First-principles data

* ReFeNi2 (space group Pmmm): DFT-PBEsol (remark: not the ground state) magnetic moment 0.00 Bohr magnetons per atom
* tetragonal Hg2CrO4 (space group I4/mmm): DFT-PBE magnetic moment 0.15 Bohr magnetons per atom
* Fe3Co2Mn (space group P-3m1), +2% biaxial strain in the (10-10) plane, other dimensions held: DFT (LDA) magnetic moment 2.10 Bohr magnetons per atom
* monoclinic MnVCrO4 (space group C2/c): PBE+U magnetic moment 0.00 Bohr magnetons per atom
* trigonal Mn2NCl (space group P3m1), ferromagnetic configuration: revTPSS magnetic moment 0.90 Bohr magnetons per atom
* TiN, fixed ScN cell: rSCAN magnetic moment 0.00 Bohr magnetons per atom
* MnZn3 (space group Pm-3m): BLYP (remark: not the ground state) magnetic moment 0.65 Bohr magnetons per atom
* orthorhombic RbKV2F10 (space group Pmc21): PBE+U magnetic moment 0.00 Bohr magnetons per atom
* cubic CoAuCuIn (space group F-43m), -3.6% biaxial strain in (110), no Poisson relaxation: DFT (LDA) (remark: doubtful) magnetic moment 0.00 Bohr magnetons per atom
* HfTi2VSe8 (space group Pmmm): DFT-r2SCAN magnetic moment 0.10 Bohr magnetons per atom
* FeCoO2 (space group P3m1): DFT-PBEsol magnetic moment 1.74 Bohr magnetons per atom
* tetragonal Ni6GaAl (space group P4/mmm), under 1.5 GPa: DFT-PBEsol magnetic moment 0.17 Bohr magnetons per atom
* V2SbPSe6, sheet: revPBE magnetic moment 0.40 Bohr magnetons per atom
* Ni3Ag4 (space group I4/mmm), on the lattice of Ni3Cu4: DFT-PBEsol magnetic moment 0.09 Bohr magnetons per atom
* tetragonal FeO (space group I-4m2), under 6 GPa: MS2 magnetic moment 0.00 Bohr magnetons per atom
* Ba6Mg14NiCu8 (space group Fm-3m): DFT-PBE magnetic moment 0.00 Bohr magnetons per atom
* hexagonal Fe2CoNi (space group P-6m2): DFT-PBEsol magnetic moment 1.57 Bohr magnetons per atom
* MnMoCN (space group P-6m2), +2.25% shear strain between [0001] and [1-100]: DFT-PBE magnetic moment 0.58 Bohr magnetons per atom
* MnS (space group R-3m), -1.5% biaxial strain in the (0001) plane: DFT-PBE magnetic moment 0.00 Bohr magnetons per atom
* LiFePO4 (space group Fdd2), spins ferromagnetic: DFT-PBE magnetic moment 0.57 Bohr magnetons per atom [experimental value: LiFePO4 (orthorhombic olivine, Pnma): saturation moment per atom 0.6286 μB (single crystal, in a saturating field, 5 K, pulsed-field magnetization)]
* trigonal MgCo3Ge2O8 (space group P-3m1): DFT-r2SCAN magnetic moment 0.00 Bohr magnetons per atom
* Cr2O3 (space group R-3c), -3% biaxial strain in the (0001) plane: PBEsol+U magnetic moment 0.00 Bohr magnetons per atom
* tetragonal Sb2Sr2CaFe2O8 (space group I4/mmm): DFT (LDA) magnetic moment 0.36 Bohr magnetons per atom
* tetragonal Ti3MoRuCo (space group P4mm), +1% equibiaxial strain in (001): DFT (LDA) magnetic moment 0.00 Bohr magnetons per atom
* PdCrO2 (space group C2/m), +1% biaxial strain in the (001) plane: DFT-PBEsol magnetic moment 0.00 Bohr magnetons per atom
* trigonal Na4Mn5O12 (space group P-3): DFT-r2SCAN magnetic moment 0.71 Bohr magnetons per atom
* tetragonal La2TiGaO6 (space group P4/mmm), under 20 GPa: DFT-PBE magnetic moment 0.06 Bohr magnetons per atom
* CoAu2InSn (space group P3m1): WC magnetic moment 0.31 Bohr magnetons per atom
* triclinic CaCuV4O12 (space group P-1), +1.5% biaxial strain in (001), no Poisson relaxation: DFT-PBE magnetic moment 0.06 Bohr magnetons per atom
* Cr2AlAs (space group P21), +3% biaxial strain in the (100) plane: rSCAN magnetic moment 0.81 Bohr magnetons per atom
* Co15In4Ge (space group P4/mmm): DFT-PBE magnetic moment 0.96 Bohr magnetons per atom
* orthorhombic Fe7Pd (space group Cmmm), uniaxially strained by +2% along [100]: DFT (LDA) magnetic moment 2.17 Bohr magnetons per atom